First-principles data

Within r2SCAN, AsPd$_{5}$Tl (#123) is found to have a cell parameter a of 4.037 Å and a c-axis length of 7.116 Å. Measurements on it find a = 4.001, c = 7.043 Å (powder XRD).